DFT results

| formula | space group | system | measured | functional | remark | volume [Å³ per atom] |
|---|---|---|---|---|---|---|
| monoclinic TaVSe5 | Pm | at 4 GPa | - | DFT-PBE | - | 23.0 |
| Ga4P3Sb | Amm2 | +0.5% uniaxial strain along [100] | - | PET-OMAD-S (machine-learned potential) | - | 22.1 |
| gray tin (tin) | - | - | volume 34.19 Å³/atom (diffraction) | DFT-r2SCAN | - | 35.4 |
| monoclinic YLuTaNbO8 | P2 | - | - | DFT-r2SCAN | - | 12.1 |
| HfTiSnSiO8 | I-4m2 | at 16 GPa | - | DFT-PBEsol | - | 10.6 |
| hexagonal tungsten mononitride | P-6m2 | - | volume 10.23 Å³/atom (diffraction) | DFT-r2SCAN | - | 10.2 |
| monoclinic NaMnF4 | P21/c | +1% biaxial strain in the (001) plane | unstrained NaMnF4 (P21/c): volume 12.81 Å³/atom (diffraction) | DFT-PBE | - | 13.7 |
| TiNb2MoN4 | P-3m1 | - | - | DFT-PBEsol | - | 10.2 |
| monoclinic VMo3C2 | Pc | - | - | PET-OMAD-S (machine-learned potential) | - | 11.8 |
| ZrWS4 | Pc | - | - | DFT-PBE | - | 19.4 |
| monoclinic NaAuH2O2 | Pm | - | - | PET-OMat-S (machine-learned potential) | doubtful: it relaxed to a cell whose proportions differ from the given one's by over 8% | 11.7 |
| hcp zinc | P63/mmc | +2% uniaxial strain along [0001] | unstrained Zn (P63/mmc): volume 15.21 Å³/atom (diffraction) | PBE+D3(BJ) | - | 14.8 |
| orthorhombic Nb3CN2 | Pmmm | - | - | MACE-MPA-0 (machine-learned potential) | - | 11.1 |
| trigonal Hg3S2Te | P3m1 | - | - | SevenNet-0 (machine-learned potential) | - | 30.2 |
| fluorite TiO2 | Fm-3m | - | TiO2 (P42/mnm): volume 10.41 Å³/atom (diffraction) | GFN1-xTB (tight binding) | - | 9.0 |
| AlSb | F-43m | - | volume 28.86 Å³/atom (diffraction) | PBE+D3(BJ) | - | 29.0 |
| rhombohedral InGaO3 | R-3 | +1% uniaxial strain along [1-100] | unstrained InGaO3 (P63/mmc): volume 11.42 Å³/atom (diffraction) | DFT-PBEsol | - | 11.2 |
| cubic Cs3TlCl6 | Fm-3m | - | - | PBE+D3(BJ) | - | 39.4 |
| TaNbAsP | Pc | - | - | PET-OMat-S (machine-learned potential) | - | 16.9 |
| trigonal Cd2SeTe | P3m1 | - | - | bond-order (force field) | - | 30.7 |
| monoclinic Ta2Mo2SeTe7 | Pm | - | - | r2SCAN+rVV10 | - | 25.6 |
| orthorhombic TiW4 | Fmmm | - | - | DFT-PBEsol | - | 15.7 |
| cotunnite-type calcium hydride | - | - | volume 11.98 Å³/atom (diffraction) | PET-OMAD-S (machine-learned potential) | - | 11.4 |
| β-PdCu | - | at 12 GPa | PdCu (Pm-3m) at ambient pressure: volume 13.34 Å³/atom (diffraction) | revPBE | - | 13.1 |